DFT results

cubic lead(II) zirconate [Pm-3m], initialized in Pm-3m symmetry
functional: DFT (PBE)
atomic volume: 14.7 Å3/atom
experimental value: PbZrO3 (Pbam): volume 14.27 Å³/atom (100 K, diffraction)

monoclinic InN2Sc [C2/m], under biaxial strain of +3% in the (001) plane, other dimensions fixed
functional: DFT (PBEsol)
remark: doubtful
strain-induced change in total energy: 27.28 meV atom⁻¹

rhombohedral Bi2I2MnP2 [R-3m], under biaxial strain of -0.5% in the (0001) plane
functional: DFT-LDA
remark: doubtful
average DOS within approximately ±0.2 eV of the Fermi level: 0.358 states/eV per atom
spin polarization around the Fermi energy: -14.06 %

monoclinic N4Nb3Ta [C2/m]
functional: DFT (PBEsol)
atomic volume: 10.5 Å3/atom

tetragonal CdGeMg [I-4m2]
functional: DFT (PBEsol)
mass per unit volume: 5.231 g/cm³
average nearest-neighbour interatomic distance: 2.789 Å
lattice parameter a: 4.689 Å
c-axis lattice parameter: 6.046 Å
mean distance d_avg of the 6 nearest atoms from the Ge site: 2.867 Å

trigonal CGePb2 [P3m1]
functional: PBE+D3(BJ)
lowest zone-center optical phonon frequency (negative if imaginary): 25.98 1/cm

tetragonal aluminum orthotantalate [I-4m2], under biaxial strain of -1% in the (001) plane
functional: DFT (PBE)
relative change in the (001) interplanar spacing: 1.159 %

trigonal AsB2N [P3m1]
functional: SevenNet-0 (machine-learned potential)
remark: doubtful: it relaxed to a cell whose proportions differ from the given one's by over 8%
enthalpy of formation: -0.01 eV/atom

Nb [Im-3m], at 2 GPa
functional: MACE-MPA-0 (machine-learned potential)
C11: 246.9 GPa
C12: 129.9 GPa
C44: -17.16 GPa
experimental value: Nb (Im-3m) at ambient pressure: C44 29.3 GPa (single crystal, 298 K); Nb (bcc, Im-3m) at ambient pressure: C11 247.4 GPa (single crystal, ultrasonic), C12 134.5 GPa

rhombohedral SSeSn2 [R-3m]
functional: DFT (PBE)
C44: 43.72 GPa
Poisson's ratio (Voigt–Reuss–Hill average): 0.256
longitudinal acoustic velocity (polycrystalline average): 4.065 km/s
S-wave velocity of the polycrystalline material: 2.328 km/s
Debye temperature from elastic constants: 258.6 K

monoclinic Pt2SSe3 [Cm], under biaxial strain of +0.8% in the (100) plane
functional: optB88-vdW
average DOS within approximately ±0.2 eV of the Fermi level: 0.198 states/eV per atom

cubic MnPd [Pm-3m]
functional: DFT-LDA
atomic volume: 13.5 Å3/atom
experimental value: volume 15.63 Å³/atom (diffraction)